Calculated properties

CoSnCl<sub>5</sub>F (space group P1) (at 1 GPa) was studied in hybrid DFT (HSE06), where its calculated band gap equals 3.49 eV.
Au<sub>3</sub>Pd (space group P6<sub>3</sub>/mmc) was studied in hybrid DFT (HSE06), where its volume equals 16.9 Å³ per atom.
Within vdW-DF3-opt1, InSnSb (space group P3m1) is found to have a density of states within about 0.4 eV of the Fermi level of 0.389 states/eV per atom.
Within hybrid DFT (HSE06), PbZnSeTe (space group R3m) is found to have an energy of formation of -0.50 eV per atom.
Ba<sub>2</sub>GaVO<sub>6</sub> (space group Fm-3m) was studied in DFT-LDA (remark: doubtful), where its hole mass (harmonic mean over directions) equals 1.289 m_e.
SnSi<sub>5</sub>C<sub>6</sub> (space group P-4m2) was studied in PET-OMat-S (machine-learned potential), where its elastic constant C44 equals 187.7 GPa, its Poisson's ratio (Hill average) equals 0.177, its Vickers hardness (empirical estimate) equals 23.51 GPa, its longitudinal speed of sound in a polycrystal equals 9.904 km/s, its transverse speed of sound in a polycrystal equals 6.206 km/s and its elastic Debye temperature equals 905.8 K.
Within hybrid DFT (HSE06), BaCaZnAu2 (space group I-4m2) (remark: doubtful: it includes the strain energy of another functional's geometry) is found to have an energy of formation of -0.55 eV per atom.
Within AFQMC, InHCl<sub>2</sub> (space group R-3m) is found to have a cohesive energy of 2.595 eV/atom.
Within PET-OMAD-S (machine-learned potential), Ga<sub>2</sub>Al<sub>3</sub>N<sub>5</sub> (space group R3m) (at 6 GPa) is found to have a mean lattice thermal conductivity at 300 K of 131.9 W/(m K), a lattice thermal conductivity across the c axis at 300 K of 161.8 W/(m K) and a mean lattice thermal conductivity at 300 K with a single isotope of each element of 141.2 W/(m K).
Zn2SnSe2S2 (space group C2) was studied in DFT (r2SCAN), where its mean electron mass equals 0.22 electron masses.
MgZn<sub>2</sub>O<sub>3</sub> (space group I4/mmm) (+1.6% biaxial strain in the (001) plane, other dimensions held) was studied in DFT (r2SCAN), where its calculated band gap equals 2.11 eV. Experimentally, MgZn2O3 (alloy, P63mc) has a band gap of 3.99 eV (film, optical transmission).
MgHgTe<sub>2</sub> (space group P3m1) (at 2 GPa) was studied in hybrid DFT (HSE06), where its calculated smallest direct gap equals 1.139 eV.
HfSiCSn (space group R3m) was studied in DFT (r2SCAN), where its density equals 7.453 g/cm³, its mean distance to the nearest neighbour equals 2.130 Å, its lattice constant a equals 3.335 Å, its lattice constant c equals 23.41 Å and its mean distance from the Hf site to its 4 nearest neighbours equals 2.855 Å.
Within HSE06+D3, SnCl<sub>3</sub>Br (space group Pmn2<sub>1</sub>) (at 1.5 GPa) is found to have a lattice constant a of 7.508 Å, a lattice constant b of 6.539 Å, a lattice constant c of 6.168 Å, a density of 3.345 g/cm³, a mean distance to the nearest neighbour of 2.315 Å and a shortest distance from Cl to its first shell of neighbours of 2.289 Å.
Mg<sub>3</sub>Cd<sub>2</sub>HgSe<sub>6</sub> (space group P3m1) was studied in B3LYP, where its calculated smallest direct gap equals 1.824 eV.
MgZnO<sub>2</sub> (space group R3m) (-3% uniaxial strain along [11-20]) was studied in PET-OMat-S+D3(BJ) (machine-learned potential), where its mean lattice thermal conductivity at 300 K equals 42.51 W/(m K), its lattice thermal conductivity across the c axis at 300 K equals 48.49 W/(m K), its lattice thermal conductivity along the c axis at 300 K equals 30.54 W/(m K) and its mean lattice thermal conductivity at 300 K with a single isotope of each element equals 46.45 W/(m K).